Volume: calculated and measured

### BiBr3 (P21/c)
| source | value | notes |
|---|---|---|
| PBE+D3(BJ) | 35.66 Å³/atom | calculated |
| DFT (LDA) | 33.46 Å³/atom | calculated |
| PET-MAD-S 1.6+D3(BJ) (machine-learned potential) | 35.22 Å³/atom | calculated |
| HSE06+D3 | 30.02 Å³/atom | calculated |
| r²SCAN+rVV10 | 31.34 Å³/atom | calculated |
| lab | 33.01 Å³/atom | diffraction |

### NaInI4 (P21/c)
| source | value | notes |
|---|---|---|
| r²SCAN+rVV10 | 40.96 Å³/atom | calculated |
| lab | 42.34 Å³/atom | diffraction |

### melilite-type Sr2ZnGe2O7
| source | value | notes |
|---|---|---|
| r²SCAN+rVV10 | 14.57 Å³/atom | calculated |
| DFT (r2SCAN) | 14.76 Å³/atom | calculated |
| r²SCANh | 14.69 Å³/atom | calculated |
| hybrid DFT (HSE06) | 14.89 Å³/atom | calculated |
| lab | 14.75 Å³/atom | diffraction |
| lab | 14.84 Å³/atom | diffraction |

### TbRhIn5 (P4/mmm)
| source | value | notes |
|---|---|---|
| DFT-PBE | 23.47 Å³/atom | calculated |
| DFT (r2SCAN) | 22.77 Å³/atom | calculated |
| lab | 22.48 Å³/atom | 293 K, diffraction |

### vaterite CaCO3 (Cc model)
| source | value | notes |
|---|---|---|
| DFT (r2SCAN) | 12.48 Å³/atom | calculated |
| lab | 12.37 Å³/atom | diffraction |

### CaNb2O(P4O13)(P2O7) (C2/m)
| source | value | notes |
|---|---|---|
| DFT (r2SCAN) | 14.62 Å³/atom | calculated |
| lab | 14.41 Å³/atom | diffraction |

### C9H12ClN (P-1)
| source | value | notes |
|---|---|---|
| r²SCAN+rVV10 | 9.48 Å³/atom | calculated |
| lab | 9.92 Å³/atom | 173 K, diffraction |

### Na2Cu2Si4O11·2H2O (P-1)
| source | value | notes |
|---|---|---|
| DFT (r2SCAN) | 10.85 Å³/atom | calculated |
| r²SCAN+U | 10.81 Å³/atom | calculated |
| r²SCAN+rVV10 | 10.68 Å³/atom | calculated |
| lab | 10.85 Å³/atom | 293 K, diffraction |